DFT results

With HSE06@PBE, we obtain for the (11-20) surface of F3Lu in P-3m1 (film 5.8 angstroms in thickness) a theoretical minimum direct band gap of 9.165 eV. Calculations on InGaAlAs3 in P63mc with PBEsol yield a ΔHf of -0.28 eV per atom. Calculations on a two-dimensional structure of Bi2S3Sb2SeTe2 in Cm (thickness of 2 layers) with PBE+D3(BJ) yield a me* of 0.27 m_0. Experiment gives the (111) surface of Au (Fm-3m) a work function of 5.31 eV ((111) face). Calculations on the (111) surface of Au (film 9.4 angstroms in thickness) with revPBE yield a work function Φ of 4.88 eV. With PBEsol, we obtain for neutral antisite Te on the Mo sublattice (next to 2 Mo, 1 Se and 5 Te) in a sheet of Mo4SSeTe6 (24-atom supercell) (remark: doubtful) a work function Φ of 4.71 eV. With PET-OMAD-S (machine-learned potential), we obtain for the (11-20) surface of Cd2HgSeTe2 in P3m1 (6.7 Å film) a surface energy γ of 0.24 J/m2. Calculations on the (11-20) surface of Pb5S4Se in R-3m (film 4.2 angstroms in thickness) with PBEsol yield a VBM depth below vacuum of 4.83 eV. Calculations on neutral Li at an interstitial site in 1T-PtSe2 (biaxial ε∥ = +2.4% on (0001), 27 atoms/cell) with rev-vdW-DF2 yield a density of states within about 0.4 eV of the Fermi energy of 0.311 states/eV per atom. With MACE-MPA-0 (machine-learned potential), we obtain for a neutral vacancy on the Se sublattice (site 1 of 2) in Ge6S3Se2Te in P3m1 (36-atom cell, μi = μi(pure element)) an energy of formation of 1.95 eV. Calculations on a neutral N vacancy (site 4 of 4) in GeSi2N4 in Cc (28-atom cell) with HSEsol yield a theoretical width of the largest electronic gap close to EF of 1.421 eV, a theoretical E_gap (HOMO-LUMO) of 0.959 eV, a total magnetic moment per cell of 0.998 μ_B and a largest atomic spin magnetic moment of 0.148 μ_B. Calculations on the (10-10) surface of LiSbTe2 in P-3m1 (film 11.1 angstroms in thickness) with r²SCAN yield a theoretical VBM–CBM gap of 0.95 eV. With PBEsol, we obtain for Ge substituting for Sb in CuPt-ordered In2AsSb in R3m (1 in 7) a substitution energy E_sub of 0.61 eV. With PET-MAD-S 1.6 (machine-learned potential), we obtain for the (11-20) surface of CdS2Zn in P3m1 (film 5.9 angstroms in thickness) a surface energy γ of 0.44 J/m2. Calculations on the (010) surface of FeSb2 in Pnnm (film 9.6 angstroms in thickness) with r²SCAN (remark: doubtful) yield a work function Φ of 4.81 eV. Calculations on Cd replacing In (site 3 of 3) in AlGa2In3N6 in P3m1 (1 out of 9) with PET-OMat-S (machine-learned potential) yield a substitution energy E_sub of 1.86 eV. Experiment gives bulk BTa (Cmcm) a band gap of 0 eV (a metal, no gap). Calculations on the (001) surface of BTa in Fm-3m (film 9.2 angstroms in thickness) with PBEsol yield a theoretical VBM–CBM gap of 0.00 eV. Calculations on a sheet of PbSb2Te4 in R-3m (1 layer) with HSE06 yield a VBM depth below vacuum of 5.36 eV. With PBE+D3(BJ), we obtain for As replacing Se in SeTeZr in P-6m2 (1 out of 8) an a-axis lattice constant of 3.805 angstrom, a lattice parameter c of 13.02 angstrom, an average bond length at the dopant site (3 nearest neighbors) of 2.637 angstrom and a ΔV/V (per-atom volumes) of 2.270 %. With PBEsol, we obtain for Pb replacing Bi in half-Heusler BiNiY (1 out of 8) a substitution energy E_sub of 0.73 eV. Calculations on Pb substituting for Ag in rock-salt AgCl in Fm-3m (1 in 16) with SevenNet-0 (machine-learned potential) yield a substitution energy E_sub of -0.99 eV. With r²SCAN, we obtain for P substituting for O (site 2 of 4) in RhPtO4 in P3m1 (1 in 16) (remark: doubtful: it includes the strain energy of another functional's geometry) a substitution energy E_sub of 1.87 eV. With PBEsol, we obtain for Ge3N8Si3 in C2 a longitudinal sound velocity vl (polycrystalline) of 9.094 km s⁻¹, a speed of sound (shear waves, polycrystal) of 5.073 km s⁻¹ and a ΘD (elastic) of 769.7 K. Calculations on a neutral vacancy on the N sublattice (next to 2 Ta) in N4NbO4Ta3 in Cm (36-atom supercell) with LDA yield a theoretical width of the largest electronic gap close to EF of 1.315 eV and a theoretical E_gap (HOMO-LUMO) of 0.000 eV. When undoped InS (Pnnm) is measured, the band gap is 1.9 eV (single crystal, 300 K, optical measurements). Calculations on As substituting for S in InS in Pnnm (6.25% As) with PBE yield a theoretical width of the largest electronic gap close to EF of 0.871 eV and a theoretical E_gap (HOMO-LUMO) of 0.000 eV.